DFT results

crystal	symmetry	case	experiment	theory	remark	highest phonon wavenumber at q = 0 (without LO–TO splitting) [cm^-1]
LaLuCu2O2Se2	P4mm	-1% biaxial strain in the (100) plane	-	r²SCAN+D4	without LO-TO splitting	505
Cd4STe3	P3m1	-	-	r²SCAN	without LO-TO splitting	267
Ga₄CN₂O	I4̄2m	-	-	r²SCAN+D4	without LO-TO splitting	789
Ba₂InO₃Br	P4/nmm	(001)-plane biaxial strain: +1%	-	r²SCAN	without LO-TO splitting	583
TaTiSi₂P₂	P4mm	-	-	PET-OMAD-S (machine-learned potential)	without LO-TO splitting	467
Sc2Zn2AsSbO2	P4mm	-	-	PET-MAD-S 1.6 (machine-learned potential)	without LO-TO splitting	517
3R-MoSe₂	R3m	-1% axial strain in the [112̄0] direction	MoSe2 (2H, P63/mmc): highest zone-centre phonon = 353 cm⁻¹ (few layers, film, 2 layers, 300 K, confocal Raman)	HSE06+D3	without LO-TO splitting	372
RbLiSnCl₆	P312	(0001)-plane biaxial strain: +1.6%	-	PET-OMat-S+D3(BJ) (machine-learned potential)	without LO-TO splitting	306